Simulation summary

compound & symmetry & system & theory & remark & calculated band gap [eV] & observed \\
\hline
InGaS$_{2}$ & R3m, no. 160 & - & PBE0@PBE & - & 2.26 & - \\
HgMgSe$_{2}$ & P3m1, no. 156 & P3m1 order with 38% unlike pairs & MS2 & - & 0.36 & - \\
Fe$_{6}$GaAs & P-6m2, no. 187 & spins ferromagnetic & PBEsol & - & 0.00 & - \\
NaNbO3 & R3m & +2.4% biaxial strain in the (0001) plane, other dimensions held & GW (G0W0 from PBEsol) & - & 4.13 & unstrained NaNbO3 (orthorhombic perovskite, Pbcm): band gap = 3.45 eV \\
Ce3ZrO8 & C2/m & -0.75% biaxial strain in the (100) plane & PBEsol & - & 2.02 & - \\
Ir$_{2}$PtNiSi$_{4}$ & Pm, no. 6 & -2.4% biaxial strain in the (100) plane & BLYP & - & 0.00 & - \\
GaAl$_{3}$As$_{4}$ & P-3m1, no. 164 & -3.6% biaxial strain in the (11-20) plane & r2SCAN+rVV10 & - & 0.00 & unstrained Ga0.25Al0.75As (alloy, F-43m): band gap = 2.0 eV (300 K, indirect, Schottky barrier photoresponse) \\
Sn$_{2}$Ge$_{3}$Si$_{3}$ & Pm, no. 6 & +2.4% biaxial strain in the (001) plane, other dimensions held & PBE & - & 0.00 & - \\
K2TaNbO6 & Pm & -2.25% biaxial strain in the (001) plane, other dimensions held & HSE06@PBE & - & 3.66 & unstrained KTa0.5Nb0.5O3 (alloy): band gap = 3.6 eV \\
GeSi$_{2}$O$_{6}$ & C2, no. 5 & - & HSE06 & - & 6.70 & - \\
nickel(IV) oxide (NiO$_{2}$) & - & free-standing 2D crystal, +1.5% biaxial strain in its plane & HSE06 & doubtful: the step to a band edge, which was taken from another method's bands, may not hold here & 2.85 & - \\
MnVO$_{3}$ & R-3, no. 148 & at 3 GPa & r2SCAN & - & 0.42 & - \\
AlTaO4 & Cmmm & +2% biaxial strain in the (100) plane, other dimensions held & HSE06@PBE & - & 3.86 & - \\
cubic perovskite CaSnO3 & Pm-3m & - & HSE06@PBE & - & 3.06 & CaSnO3 (Pnma): optical gap = 4.44 eV (at an unstated temperature) \\
Janus SnSSe & P3m1, no. 156 & - & PBEsol & - & 0.64 & SnSSe (alloy, P-3m1): band gap = 1.59 eV (nanostructure, diffuse reflectance) \\
HfTaNbC$_{3}$ & P-3m1, no. 164 & P-3m1 order with 0% unlike pairs & PBEsol & - & 0.00 & - \\
CaLaAlO$_{4}$ & I4mm, no. 107 & +3% biaxial strain in the (110) plane & PBE0@PBE & - & 5.53 & - \\
SnGeSi$_{2}$O$_{8}$ & Pmmm, no. 47 & - & PBE & - & 2.37 & - \\
AlB2-type niobium diboride & - & +1.5% uniaxial strain along [1-100], other dimensions held & SCAN & - & 0.00 & unstrained NbB2 (AlB2 type, P6/mmm): band gap = 0 eV (a metal, no gap) \\
Pb$_{2}$HfSnO$_{6}$ & Pmm2, no. 25 & on the lattice of Pb2TiSnO6 & vdW-DF-cx & - & 2.31 & - \\
Ag5Cl3I2 & Immm & +3% biaxial strain in the (001) plane, other dimensions held & PBEsol & - & 0.56 & - \\
Sr2OCl2 & Cmmm & on the lattice of Ba2OCl2 & r2SCAN & - & 3.61 & - \\
cubic LaAlO3 & Pm-3m & - & GW (G0W0 from PBE) & - & 4.70 & LaAlO3 (perovskite, R-3c): band gap = 5.6 eV \\
Mn$_{3}$Sn & P6$_{3}$/mmc, no. 194 & +1.6% biaxial strain in the (0001) plane & PBEsol & - & 0.00 & - \\